First-principles data

1. TaTi₂O₆ [P4₂/mnm]: DFT (PBEsol) magnetic moment per atom 0.1 Bohr magnetons per atom
2. InB₄P₅ [Imm2], silicon at the indium position (SiIn), 1-in-5 replacement: hybrid DFT (HSE06) substitution energy E_sub -0.3 eV
3. NbMnAs [P6̄2m], neutral manganese monovacancy (VMn), 27-atom simulation cell: DFT (r2SCAN) (remark: not the ground state) density of states N(E) averaged over approximately E_F ± 0.4 eV 0.629 states/eV per atom, near-E_F spin polarization 4.88 %, total magnetization of the cell 27.6 μB, largest atomic spin magnetic moment 3.540 μB
4. Sc₄TiAl₃ [P4/mmm]: rev-vdW-DF2 density of states N(E) averaged over approximately E_F ± 0.4 eV 0.789 states/eV per atom, near-E_F spin polarization 7.06 %, largest atomic spin magnetic moment 1.525 μB
5. ZrNb₂C₂, (100)-oriented slab, thickness t ≈ 10 Å (ordered-cell indices), Si substitution at the outermost C sites: hybrid DFT (HSE06) calculated E_g 0.0 eV
6. Zr₃VMo₂Ge₄ [Amm2]: TM volume 17 Å^3/atom
7. Ca₇Mg₂SN₅ [P1], closely spaced dopants: MS1 (remark: doubtful: it includes the strain energy of another functional's geometry) defect–defect interaction energy (negative if attractive) 0.493 eV
8. orthorhombic silicon(IV) selenide [Ibam]: r2SCANh calculated largest spacing between adjacent energy levels near the Fermi level 2.667 eV, calculated HOMO-LUMO gap 2.667 eV [measured: SiSe2 (phase not stated): band gap 2.4 eV]
9. dreyerite (bismuth orthovanadate), (100) surface plane, 7.3 Å slab: hybrid DFT (HSE06) ionization energy 8.2 eV
10. YScAgCu [P4mm], neutral Y-on-Sc antisite, 32-atom cell: DFT (r2SCAN) density of states N(E) averaged over approximately E_F ± 0.4 eV 0.700 states/eV per atom
11. CaSiN₂ (calcium silicon nitride) [I4̄2d], germanium at the silicon position (GeSi), 1-in-16 replacement: DFT (PBEsol) substitution energy E_sub 2.5 eV
12. V₄AgAuS₈ [Cm]: PET-MAD-S 1.6 (machine-learned potential) transverse sound velocity v_t of the polycrystalline aggregate 2.437 km s⁻¹, Debye temperature from elastic constants 303.3 K
13. Ca₂Mg₃La [P4/mmm]: HSEsol density of states N(E) averaged over approximately E_F ± 0.4 eV 0.805 states/eV per atom
14. wolframite-type magnesium tungsten oxide, iridium at the tungsten position (IrW), 1-in-8 replacement: r2SCAN+D3(BJ)-ATM (remark: doubtful) calculated largest spacing between adjacent energy levels near the Fermi level 1.330 eV [measured: MgWO4 (P2/c): optical gap 4.17 eV (at an unstated temperature, by ultraviolet–visible spectroscopy, on a sample made by solid-state reaction)]
15. YSc4 [I4/mmm], (110) surface, 7.0 Å film: rev-vdW-DF2 (remark: doubtful: it includes the strain energy of another functional's geometry) surface energy 1.2 J m⁻²
16. MnSeF [P3m1], sheet, 1 layer: hybrid DFT (HSE06) (remark: doubtful: it includes the strain energy of another functional's geometry) E_form -1.5 eV atom⁻¹